First-principles data

We ran TPSSh on h-MgO (#194) (+0.75% (11-20) biaxial strain) and found that its theoretical energy gap is 4.29 eV. Experiment gives unstrained MgO (Fm-3m) a band gap of 7.8 eV.
When In4Se3S (Pm) is calculated with r2SCAN+D3(BJ), the theoretical energy gap is 0.88 eV.
We ran HSE on ordered Mg0.75Hg0.25Se (#215) (+1.6% (111) biaxial strain) and found that its theoretical energy gap is 2.13 eV.
We ran LDA on CsRb2InBr3Cl (#6) (+1.6% (001) biaxial strain, out-of-plane dimension fixed) and found that its theoretical energy gap is 3.09 eV.
We ran HSE on ordered BaHf0.5Ti0.5RhAs2 (#21) (lattice fixed to that of Ba2HfTiRh2P4) and found that its theoretical energy gap is 0.00 eV.
We ran HSE on TiAl2 (P2/m) and found that its theoretical energy gap is 0.00 eV.
We ran HSE on AlPTeSe3 (P1) and found that its theoretical energy gap is 1.72 eV.
We ran optB88-vdW on TiAuIn2 (#123) and found that its theoretical energy gap is 0.00 eV.